Simulation summary

| Formula | Symmetry | System | experimental value | Functional | Remark | Result |
|---|---|---|---|---|---|---|
| VTaAs2Br2 | - | freestanding sheet, ε_biax = +0.5% in plane | - | PBEsol | - | magnetic moment 0.18 μB/atom |
| rhombohedral Sn2PbSi | R3m, #160 | - | - | PET-OMAD-S (machine-learned potential) | - | ΔH_f 0.23 eV per atom |
| orthorhombic ZrSi | Cmmm, #65 | - | ZrSi (orthorhombic): formation enthalpy = -35.4 kcal/mol | PBEsol | doubtful: it includes the strain energy of another functional's geometry | ΔH_f -0.64 eV per atom |
| Hf2ZrSe6 | P-3m1 | -3% biaxial strain in the (0001) plane | - | PBE+D3(BJ) | - | strain perpendicular to the (0001) plane 1.158 % |
| NaH6TeO6F | R3 | -1.6% uniaxial strain along [0001] | - | PBEsol | doubtful | harmonic average of the effective mass of holes over crystal directions 5.197 m_e |
| tetragonal ordered Sn0.1Si0.4Ge0.5 | I-4m2, #119 | - | - | PET-MAD-S 1.6 (machine-learned potential) | - | shear modulus (VRH average) 41.39 GPa; E_Hill 104.2 GPa; C11 132.1 GPa; C12 32.43 GPa; C13 51.35 GPa; C33 112.7 GPa |
| orthorhombic HfVN2 | Pmmm, #47 | under biaxial strain of -2.25% in the (001) plane, other dimensions fixed | - | SevenNet-0 (machine-learned potential) | - | energy difference ΔE with respect to the unstrained lattice 22.74 meV per atom; mean in-plane stress σ_∥ (positive = tensile) -16.55 GPa |
| M'-YTaO4 | - | [010] axis strained uniaxially by -0.5% | unstrained YTaO4 (P2/c): volume = 12.25 Å³/atom (diffraction) | PET-OMAD-S (machine-learned potential) | - | volume 12.1 Å^3/atom |
| rhombohedral ZrNb2Mo3Co7 | R3m, #160 | - | - | r2SCAN | doubtful | volume 13.7 Å^3/atom |
| AsF5 | I4/m | +0.5% biaxial strain in the (001) plane | unstrained AsF5 (P63/mmc): volume = 15.42 Å³/atom (diffraction) | LDA | - | volume 11.6 Å^3/atom |
| CsPbHBr2 | P4/mmm | - | - | LDA | without LO-TO splitting | highest phonon wavenumber at q = 0 (without LO–TO splitting) 109 cm^-1 |
| Ta2W2S5Se3 | Cm | +1.5% biaxial strain in the (100) plane | - | optB88-vdW | - | calculated band gap 0.00 eV |